DFT results

[GGA-PBEsol] B1 PbTe: volume = 33.4 Å³ per atom [experimental value: volume 33.90 Å³/atom (diffraction)]
[optB88-vdW] ordered In0.75Ga0.25N(010) slab (No. 8), 3.4 Å thin film: electron affinity = 4.09 eV